{"formula": "Mg-doped GaP (1×10¹³ cm⁻³) under +0.6% strain", "xc": "VASP (r²SCAN)", "binding energy [meV]": 44.4, "temperature at which carriers freeze out [K]": 50.8}
{"formula": "CdZnSe2", "sg": "P-4m2", "experiment": "CdZnSe2 (alloy, F-43m): band gap 2.1 eV (experimental value quoted from Adachi's 2009 compilation)", "xc": "DD-RSH-CAM with spin-orbit coupling", "calculated energy gap [eV]": 2.0}
{"formula": "CaY2CF4", "sg": "R-3m", "xc": "r2SCAN meta-GGA", "decomposition energy (negative if stable) [meV/atom]": 11}
{"formula": "calcium cadmium oxide (Ca4CdO5)", "sg": "I4/m", "xc": "DD-RSH-CAM with spin-orbit coupling", "calculated Eg^dir − Eg (DD-RSH-CAM) [eV]": 0.47}
{"formula": "Ca2NF", "sg": "I41/amd", "xc": "r²SCAN+rVV10", "average volume per atom [Å³/atom]": 15}
{"formula": "dysprosium manganese silicide (DyMnSi)", "sg": "Pnma", "case": "(102)-oriented surface", "xc": "r2SCAN meta-GGA", "γ_surf [J/m²]": 1.4}
{"formula": "CsCl-type YIn (110) surface", "xc": "DFT (PBE)", "work function [eV]": 3.6}
{"formula": "iridium indium phosphide (Ir2InP2)", "sg": "I4/mmm", "case": "(001)-oriented surface", "xc": "r²SCAN+rVV10", "γ_surf [J/m²]": 0.3}
{"formula": "ψ-Au3In2 (10-13) surface", "xc": "r²SCAN+rVV10", "γ_surf [J/m²]": 1.0}
{"formula": "titanium molybdenum sulfide (Ti2Mo5S13)", "sg": "R3", "xc": "DFT-LDA", "ΔHf [eV atom⁻¹]": -1.1}
{"formula": "Y2Ru2Al", "sg": "Cmce", "xc": "r2SCAN meta-GGA", "density [g/cc]": 6.76, "decomposition energy (negative if stable) [meV/atom]": 18, "atomisation energy per atom [eV atom⁻¹]": 5.37, "DOS(EF) [per eV per atom]": 0.64}
{"formula": "lutetium indium sulfide (Lu3InS6)", "sg": "R3", "xc": "r2SCAN meta-GGA", "average volume per atom [Å³/atom]": 23}
{"formula": "Pb2TeO5", "sg": "C2/c", "xc": "r2SCAN meta-GGA", "magnetic moment per atom [μB/atom]": 0.0}
{"formula": "RbH", "sg": "Pm-3m", "experiment": "RbH (Fm-3m): cohesive energy 1.82 eV per atom; RbH (rock-salt, Fm-3m): density 2.595 g/cm³", "xc": "r²SCAN+rVV10", "density [g/cc]": 3.26, "decomposition energy (negative if stable) [meV/atom]": 20, "atomisation energy per atom [eV atom⁻¹]": 1.84}
{"formula": "Dy2NiSi2", "sg": "Immm", "case": "(121) surface", "xc": "r2SCAN meta-GGA", "γ_surf [J/m²]": 1.4}
{"formula": "4H-SiC crystal grown at 1600 °C (anion share 0.7) with Al incorporated at 10^20.2 cm⁻³", "xc": "Our DFT code (r²SCAN)", "log10 hole carrier concentration (cm-3)": 19.77, "base-10 logarithm of the compensating charge per cubic centimeter": 16.1, "thermodynamic supersaturation [eV]": 0.158}